{"compound": "silver vanadium selenide Ag₃VSe₄", "space_group": "P-43m", "method": "AM05", "directionally averaged hole effective mass (harmonic mean) [m_0]": 0.589}
{"compound": "V₂Zr₄CN₅", "space_group": "P3m1", "method": "PET-OMAD-S (machine-learned potential)", "K0 [GPa]": 242}
{"compound": "tetragonal rutile SnO₂", "method": "SCAN", "ΔE (vs. Cc phase) [meV atom⁻¹]": -514.4}
{"compound": "Rh-Sn compound RhSn₂", "space_group": "I4/mcm", "method": "vdW-DF-cx", "V/N [Å3/atom]": 20, "experiment": "volume 19.25 Å³/atom (diffraction)"}
{"compound": "rhodium nickel phosphide RhNiP", "space_group": "F-43m", "method": "LDA", "average DOS within approximately ±0.2 eV of the Fermi level [states/eV per atom]": 0.536, "average electron speed at the Fermi level [10⁵ m/s]": 4.507}
{"compound": "ZrIrNiSi2", "space_group": "I-4m2", "system": "on the lattice of ZrCoNiSi2", "method": "HSE", "remark": "without LO-TO splitting", "top zone-centre optical mode [cm-1]": 634}
{"compound": "strontium copper silicide SrCuSi", "space_group": "P-6m2", "method": "HSE", "theoretical VBM–CBM gap [eV]": 0.0}
{"compound": "silver zinc vanadium oxide AgZnVO₄", "space_group": "I-4", "system": "biaxial ε∥ = +1.6%, (100) plane", "method": "SevenNet-0 (machine-learned potential)", "energy relative to the unstrained structure [meV atom⁻¹]": 1.450, "mean biaxial stress (tension positive) [GPa]": 0.914}
{"compound": "strontium lead sulfide Sr₂PbS₄", "space_group": "P2₁/m", "method": "GGA-PBEsol", "remark": "without LO-TO splitting", "top zone-centre optical mode [cm-1]": 341}
{"compound": "lithium niobium osmium germanide LiNbOsGe", "space_group": "F-43m", "method": "HSE03", "V/N [Å3/atom]": 14}
{"compound": "Zr2VAl3", "space_group": "R-3m", "system": "+2.4% uniaxial strain along [0001], other dimensions held", "method": "MS2", "average DOS within approximately ±0.2 eV of the Fermi level [states/eV per atom]": 0.710, "spin polarisation in the vicinity of the Fermi level [%]": -0.01, "highest spin moment of any atom [μ_B]": 1.329}
{"compound": "SnTiS₂Se₂", "space_group": "P-3m1", "method": "rev-vdW-DF2", "ΔEf [eV atom⁻¹]": -0.8}
{"compound": "Dy-Ni-Sn compound DyNi₄Sn", "space_group": "Cmmm", "method": "PET-OMat-S (machine-learned potential)", "remark": "without LO-TO splitting", "top zone-centre optical mode [cm-1]": 309}
{"compound": "Bi₂SrBaO₂Se₃", "space_group": "Cm", "method": "vdW-DF3-opt1", "remark": "doubtful", "directionally averaged hole effective mass (harmonic mean) [m_0]": 0.400}
{"compound": "Ga-Al compound GaAl₅", "space_group": "P-3m1", "method": "r²SCAN", "V/N [Å3/atom]": 16}
{"compound": "rhombohedral Al₄C₃", "space_group": "R-3m", "system": "uniaxial strain ∥ [1-100]: -4.5%, transverse dimensions constant", "method": "r²SCAN", "average nearest-neighbour interatomic distance [angstrom]": 1.931, "shortest C–neighbor distance in the first coordination shell [angstrom]": 1.905, "maximum first-shell bond length around carbon [angstrom]": 2.166}